DFT results

| Crystal | Symmetry | System | Functional | Remark | Result | experiment |
|---|---|---|---|---|---|---|
| SnCdTe₂ | P3m1 | +1.5% biaxial strain in the (0001) plane | r2SCAN+rVV10 | - | average volume per atom 37.3 Å³ per atom | - |
| La₆AsP₂Sb₃ | C2/m | - | rev-vdW-DF2 | - | average volume per atom 31.4 Å³ per atom | - |
| ordered Sr₁.₇₅Ca₀.₂₅As | R3m | - | r2SCAN | - | formation energy from the elements -1.05 eV atom⁻¹ | - |
| Cu2AlGaO4 | P-6m2 | 2 + 2 superlattice | PBEsol | doubtful | hole eff. mass (directional harmonic avg.) 1.745 m0 | - |
| AgAl₇ | C2/m | - | HISS+SOC | - | electronic density of states near the Fermi level (within about 0.2 eV) 0.296 states/eV per atom | - |
| Nb₅Fe | P4/mmm | - | HSE06 | - | average volume per atom 17.1 Å³ per atom | - |
| Sc₂AlN₃ | Pmmm | - | r2SCAN | without LO-TO splitting | ω_max(Γ) 754 cm⁻¹ | - |
| YNi2Al3 | P6/mmm | - | HSE06 | - | theoretical band-gap energy 0.00 eV | - |
| Mg₂Pt | C2/c | - | mBEEF | - | electronic density of states near the Fermi level (within about 0.2 eV) 0.282 states/eV per atom | - |
| ordered Hf₀.₅Zr₀.₅TiAs | I4mm | at 2.5 GPa | LDA | - | average volume per atom 16.4 Å³ per atom | - |
| ordered HgSe₀.₇₅Te₀.₂₅ | R3m | +2.4% biaxial strain in the (11-20) plane, other dimensions held | PBEsol | without LO-TO splitting | ω_max(Γ) 158 cm⁻¹ | - |
| Y₂AuO₂ | I4/mmm | - | r2SCAN | - | formation energy from the elements -2.86 eV atom⁻¹ | - |
| ordered CdS₀.₈Se₀.₂ | I4̄ | - | PBEsol | doubtful | static relative permittivity 10.2 | - |
| LaNiO3 | Imma | +0.75% shear strain between [010] and [001] | PBEsol+DMFT | - | theoretical band-gap energy 0.00 eV | unstrained LaNiO3 (R-3c): band gap = 0 eV (a metal, no gap) |
| h-boron nitride | P6₃/mmc | +4.5% shear strain between [1-100] and [0001] | vdW-DF3-opt2 | - | strain energy E_s 0.325 meV/atom; stress in shear 0.259 GPa | - |
| zirconium dialuminide | P6/mmm | -4.5% uniaxial strain along [1-100] | PET-MAD-S 1.6 (machine-learned potential) | - | average volume per atom 17.6 Å³ per atom | - |
| AgPd | P4/mmm | 3 + 3 superlattice | r2SCAN | - | c-axis resistivity scaling figure of merit (ρ_0λ) 14.89 10⁻¹⁶ Ω m² | - |
| ordered Hf₀.₂₅Ti₀.₇₅P | Pm3̄m | - | PET-OMAD-S (machine-learned potential) | - | lowest zone-centre optic mode frequency (negative when imaginary) 69.76 cm⁻¹ | - |
| LaMo₂Ga₂C | P4/mmm | - | LDA | - | electronic density of states near the Fermi level (within about 0.2 eV) 0.470 states/eV per atom | - |
| CuAuCdGeS₃Te | P1 | at 4 GPa | HSEsol | - | theoretical lowest direct bandgap 1.103 eV | - |
| ordered Ba₀.₅Ca₀.₅AgAs | P3̄m1 | -1% biaxial strain in the (11-20) plane | revPBE0+SOC | - | theoretical band-gap energy 1.08 eV | - |
| Cs2Li4AsSb | Pmm2 | - | MACE-MPA-0 (machine-learned potential) | - | lowest zone-centre optic mode frequency (negative when imaginary) 30.14 cm⁻¹ | - |
| PtPbBiO6 | P312 | +1.2% biaxial strain in the (0001) plane | PBEsol | - | electronic density of states near the Fermi level (within about 0.2 eV) 0.378 states/eV per atom; strain energy E_s 2.610 meV/atom; half-trace of the in-plane stress tensor (compression negative) 2.457 GPa | - |
| gallium sesquiselenide | Imm2 | on the lattice of Ga2S3 | HSE06 | - | theoretical band-gap energy 1.86 eV | unstrained Ga2Se3 (phase not stated): band gap = 1.9 eV |